Simulation summary

Within EAM (force field), Pd2Co3Fe3 (space group P4mm) is found to have a cell volume per atom of 12 A^3/atom.
Within HSE06, ordered Mo0.25W0.75Co2 (space group P-4m2) is found to have a net spin moment of 1.5 μB per atom.
Within vdW-DF-C09, PtHfSr2O6 (space group Fm-3m) is found to have a ΔHf of -2.9 eV/atom.
Rh4VNb3 (space group I4/mmm) was studied in PBEsol+DMFT, where its largest long-lived d-shell local moment in the paramagnetic state equals 0.586 Bohr magnetons, its max. instantaneous d moment equals 1.990 Bohr magnetons and its quasiparticle mass enhancement factor m*/mb equals 1.252.
Within PBEsol, Bi4CdPd3Sr2 (space group P-4m2) (remark: doubtful) is found to have an electronic DOS in a window of about ±0.2 eV centered on the Fermi energy of 0.312 states/eV per atom.
Pd4MnZr3 (space group P4/mmm) was studied in LDA, where its electronic DOS in a window of about ±0.2 eV centered on the Fermi energy equals 0.719 states/eV per atom.
Within PBEsol, Ag2SrGeS3Se (space group P2_1) is found to have a ΔHf of -0.7 eV/atom.
GaAl4N5 (space group Imm2) was studied in r2SCAN, where its Voigt–Reuss–Hill shear modulus equals 129.1 GPa, its polycrystalline Young's modulus (Hill) equals 321.4 GPa, its νH equals 0.244, its hardness (Vickers, empirical estimate) equals 19.50 GPa and its polycrystalline longitudinal sound velocity equals 9.921 km s⁻¹.
CH7Ga3O (space group P-1) (P = 1.5 GPa) was studied in rVV10 (remark: doubtful), where its c lattice constant equals 8.339 Å.
TiPrGe (space group P4/nmm) ((100) biaxial strain, ε = +2.4%) was studied in PBEsol, where its cell volume per atom equals 21 A^3/atom. In the lab, unstrained TiPrGe (P4/nmm) shows a volume of 22.24 Å³/atom (diffraction).
Within SOGGA11, ordered AlP0.625As0.375 (space group Amm2) (Amm2 ordering, 38% unlike pairs) is found to have a calculated electronic band gap of 0.9 eV.
Within r2SCAN, TcTlCsFCl5 (space group P4mm) is found to have a mass density of 4.275 g/cm³, a mean NN distance of 2.502 Å, a length of lattice vector a of 7.180 Å and a c lattice constant of 9.515 Å.
InSbF6 (space group C2/m) ([100] axis strained uniaxially by +3%) was studied in LDA, where its me* equals 0.47 m₀.
Within r2SCAN, HfNb2Ba3O9 (space group P-3m1) is found to have an electronic DOS in a window of about ±0.4 eV centered on the Fermi energy of 0.246 states/eV per atom.
Within HSE06, In2MgSe4 (space group I-4) is found to have a length of lattice vector a of 5.894 Å, a c lattice constant of 11.67 Å, a mass density of 4.667 g/cm³ and a mean NN distance of 2.591 Å.
Rb3CsAg2Bi2 (space group Pm) was studied in PBEsol (remark: doubtful), where its hole effective mass (harmonic mean over directions) equals 2.306 m₀.
Within r2SCAN, Ni8LaCaSr2 (space group R3m) (P = 8 GPa) is found to have a length of lattice vector a of 5.025 Å, a c lattice constant of 24.65 Å, a mass density of 7.615 g/cm³, a mean NN distance of 2.639 Å, a shortest Ca–X distance (X in the first shell) of 2.922 Å and a distance from Ca to its farthest first-shell neighbor of 3.052 Å.
Within PBEsol, ordered InP0.6Sb0.4 (space group Imm2) ((001) biaxial strain, ε = +4.5%) is found to have a strain energy per atom of 23.82 meV atom⁻¹ and an average of the two in-plane principal stresses (tension taken as positive) of 2.812 GPa.
Within r2SCAN, Sc2Ca6O (space group Fm-3m) is found to have a cell volume per atom of 31 A^3/atom.
Within HSE06, Ni4CaSrF12 (space group C2/m) ((001) biaxial strain, ε = +2%) is found to have a length of lattice vector a of 11.66 Å, a cell length b of 9.287 Å, a c lattice constant of 5.167 Å, a mass density of 3.967 g/cm³, a mean NN distance of 2.050 Å and a shortest F–X distance (X in the first shell) of 1.998 Å.
Al5NiCoRu3 (space group P4mm) (P = 8 GPa) was studied in PBEsol, where its electronic DOS in a window of about ±0.2 eV centered on the Fermi energy equals 0.543 states/eV per atom.
Zn4Pt5Co (space group P4/mmm) was studied in r2SCAN, where its electronic DOS in a window of about ±0.2 eV centered on the Fermi energy equals 0.322 states/eV per atom, its electron spin polarization in an energy window around EF equals -29.06 % and its largest local spin magnetic moment μ_spin equals 2.241 Bohr magnetons.
Within PBEsol, Co3IrSc4 (space group P4/mmm) is found to have a cell volume per atom of 15 A^3/atom.
Within MACE-MPA-0 (machine-learned potential), Al4GaSb2As3 (space group I-4m2) is found to have an elastic stiffness c44 of 41.96 GPa, a νH of 0.305, a hardness (Vickers, empirical estimate) of 4.397 GPa, a polycrystalline longitudinal sound velocity of 4.984 km s⁻¹, an aggregate shear-wave velocity VS of 2.639 km s⁻¹ and a Debye temperature from elastic constants of 297.8 K.
Pb2Cd5Se7 (space group R3m) was studied in PET-MAD-S 1.6 (machine-learned potential), where its cell volume per atom equals 32 A^3/atom.
Al4Co5Ge (space group P4/mmm) was studied in PBEsol, where its electronic DOS in a window of about ±0.2 eV centered on the Fermi energy equals 0.495 states/eV per atom and its largest local spin magnetic moment μ_spin equals 0.548 Bohr magnetons.
Within HSE06, CsRbCa2Sb2 (space group P4mm) (on the lattice of CsRbCa2Bi2) is found to have a mean NN distance of 3.475 Å and an average Sb-site bond length (4 nearest neighbors) of 3.207 Å.
Within r2SCAN, Sc2O3 (space group Pbcn) is found to have a calculated minimum direct band gap of 4.192 eV. Measurements on Sc2O3 (cubic, Ia-3) find a band gap of 6.0 eV.
Within r2SCAN, PtSeO4 (space group Cmcm) is found to have a cell volume per atom of 12 A^3/atom.
Within PBEsol, ZnMg4SeTe4 (space group Cm) is found to have a B0 of 40 GPa.
ZnCu2GeS4 (space group Ama2) ((100) biaxial strain, ε = +0.75%) was studied in r2SCAN, where its cell volume per atom equals 19 A^3/atom.
Within PBEsol, Bi2GeO5 (space group Cmc2_1) ((100) biaxial strain, ε = -2%) is found to have a me* of 0.48 m₀.